{"formula": "BaPd2P2", "sg": "I4/mmm", "case": "initially I4/mmm", "xc": "MACE-MPA-0 (machine-learned potential)", "elastic Debye temperature θ_D [K]": 273.2}
{"formula": "cotunnite hafnium(IV) oxide", "sg": "Pnma", "case": "ε_biax = -2% in the (010) plane", "xc": "DFT (LDA)", "volume [Å^3/atom]": 9.3, "lab value": "unstrained HfO2 (P21/c): volume 11.53 Å³/atom (diffraction)"}
{"formula": "WSe3", "sg": "Pm-3m", "xc": "DFT-PBE", "lowest zone-center optical phonon frequency (negative if imaginary) [cm^-1]": -54.37}
{"formula": "SnGeSi2O8", "sg": "Pm", "xc": "MACE-MPA-0 (machine-learned potential)", "lowest zone-center optical phonon frequency (negative if imaginary) [cm^-1]": 152.3}
{"formula": "ZrTa2", "sg": "I4/mmm", "case": "uniaxial [001] strain of +3%", "xc": "DFT (LDA)", "volume [Å^3/atom]": 18.7}
{"formula": "PtNiSi2", "sg": "Pmc21", "case": "-1% uniaxial strain along [010]", "xc": "WC", "theoretical VBM–CBM gap [eV]": 0.00}
{"formula": "lanthanum yttriate (LaYO3)", "sg": "P3m1", "case": "uniaxial [1-100] strain of +2.4%", "xc": "DFT (LDA)", "mean electronic dielectric constant ε_∞": 4.644, "directionally averaged long-wavelength refractive index": 2.155}
{"formula": "TiCoNi2Al2", "sg": "P3m1", "case": "+1% biaxial strain in the (0001) plane", "xc": "DFT-PBEsol", "density of states within about 0.2 eV of the Fermi energy [states/eV per atom]": 0.797, "strain energy [meV/atom]": 2.981, "mean in-plane stress (negative in compression) [GPa]": 3.826}